Computed values

Within r2SCAN+U+rVV10, MgFeOCl3 (space group P21/m) is found to have a volume of 19.6 Å3/atom.
Within DFT (r2SCAN), LuAP (lutetium orthoaluminate) is found to have a formation enthalpy of -3.61 eV per atom.
Within r2SCAN+rVV10, InTaS3I (space group Pmmn) is found to have a formation enthalpy of -0.61 eV per atom.
Gd2OsO7 (space group P-1) was studied in a learned potential, on a structure that the potential relaxed and DFT didn't, where its volume of the MLFF-optimized structure without DFT optimization equals 14.03 Å3/atom, its formation energy from a machine-learning potential on its own relaxed structure without DFT relaxation equals -2.285 eV per atom and its MLIP energy above competing phases (MLIP-relaxed structure, no DFT relaxation) equals 89 meV/atom.
Within r2SCAN+D4, VS (space group Cmcm) is found to have a largest local moment of 2.21 μ_B, a saturation magnetic polarisation J_s of 0.00 T and an energy by which FM order is favored over the best competing order of -352 meV per magnetic atom.
Within r2SCAN+D4, harmonic, ScH2(BH4) (space group Pban) is found to have a r2SCAN frequency of the lowest optical mode at Γ (negative values denote imaginary frequencies) of 132 cm⁻¹, a highest Γ-point phonon frequency without LO-TO splitting (r2SCAN) of 2452 cm⁻¹, a lowest r2SCAN vibrational frequency among modes that double the unit cell (negative for an imaginary mode) of 75 cm⁻¹, a frequency of the most unstable phonon mode from r2SCAN (negative, or 0 if all modes are stable) of 0 cm⁻¹, a highest lattice vibrational frequency from the r2SCAN meta-GGA of 2473 cm⁻¹ and a phonon DOS centroid (r2SCAN) of 1030 cm⁻¹.
FeCo3AlSi (space group P3m1) was studied in DFT (r2SCAN), where its largest local moment equals 2.98 μ_B, its saturation magnetic polarisation J_s equals 1.06 T and its Fermi-level spin polarization magnitude equals 100 %.
Within r2SCAN+U, Li2Mn2O5 (space group C2) is found to have a volume of 9.2 Å3/atom.
Fe4Ni5As5 (space group I-4) was studied in DFT (r2SCAN), where its formation enthalpy equals -0.16 eV per atom.
Within DFT (r2SCAN), Rb3AuBr2 (space group I4/mmm) is found to have a theoretical E_gap of 3.27 eV.
Ge2SiO6 (space group Fdd2) was studied in DFT-PBE, where its theoretical direct gap E_g^dir equals 4.14 eV.
Sr2ZnTeO6 (space group C2/m) was studied in hybrid DFT (HSE06), where its theoretical direct gap E_g^dir equals 3.60 eV, its density ρ equals 6.13 g/cm³ and its E_hull (compound itself excluded from the hull) equals 25 meV/atom. Measurements on Sr2ZnTeO6 (C2/m) find a band gap of 4.14 eV (powder, 298 K, diffuse reflectance).
RbCo2O4 (space group Cc) was studied in r2SCAN+U, where its theoretical direct gap E_g^dir equals 1.57 eV.
Within DFT-PBE, K2TiS3 (space group C2/m) is found to have a formation enthalpy of -1.27 eV per atom.
magnesium ditelluride (space group Pnnm) was studied in DFT-PBE, where its density ρ equals 4.99 g/cm³, its E_hull (compound itself excluded from the hull) equals 44 meV/atom and its cohesive energy equals 2.65 eV per atom.
Within r2SCAN+rVV10, Pb2PdCl6 (space group P-1) is found to have a volume of 24.8 Å3/atom.
Mn2NBr (space group P4/mmm) was studied in r2SCAN+rVV10, where its theoretical E_gap equals 0.10 eV.
BaSr2Cl6 (space group Immm) was studied in r2SCAN+rVV10, where its theoretical E_gap equals 5.83 eV.
Within DFT (r2SCAN), LiZrSn (space group P63/mmc) is found to have a shear modulus μ of 64 GPa and a Young's modulus of 153 GPa.
Within r2SCAN+rVV10, KNaSi8 (space group P2/m) is found to have a net spin moment of 0.00 μB/atom.
LaFe2Sb2 (space group I4/mmm) was studied in DFT (r2SCAN), where its largest local moment equals 2.91 μ_B, its saturation magnetic polarisation J_s equals 0.00 T, its Fermi-level spin polarization magnitude equals 0.0 % and its energy by which FM order is favored over the best competing order equals -17 meV per magnetic atom.
Fe2F7 (space group Imma) was studied in PBE+U, where its formation enthalpy equals -2.40 eV per atom.
Li2TlBO4 (space group I-42m) was studied in DFT (r2SCAN), where its volume equals 9.8 Å3/atom.
Within hybrid DFT (HSE06), SnP2Se2S4 (space group P1) is found to have a theoretical direct gap E_g^dir of 1.85 eV.
Within r2SCAN+rVV10, RbAgCuF6 (space group C2/c) is found to have an E_hull (compound itself excluded from the hull) of 4 meV/atom.
LiZnAl3P4 (space group P-43m) was studied in r2SCANh, where its net spin moment equals 0.00 μB/atom.
Within DFT (LDA), Y3Co2Se2 (space group R-3m) is found to have a density ρ of 6.50 g/cm³ and a DOS(E_F) of 0.64 per eV per atom.
Within DFT (r2SCAN), Cd2Co3O8 (space group R-3m) is found to have a theoretical E_gap of 0.32 eV.
Within DFT (r2SCAN), Na(ClO4)He4 (space group F-43m) is found to have a r2SCAN high-frequency relative permittivity of 1.61.
Within DFT-PBE, Na4GeSe4 (space group P-421c) is found to have a volume of 26.9 Å3/atom.
Ca2FePt3 (space group P63/mmc) was studied in DFT (r2SCAN), where its formation enthalpy equals -0.81 eV per atom.
lithium nickel vanadate (space group Imma) (double counting: following, kelvin: 600) was studied in PBEsol+DMFT at 600 K, where its proportion of states on the magnetic ions at the poorer edge of the DMFT band gap, defined as 0 if the gap is absent or set by a broad band equals 2 %.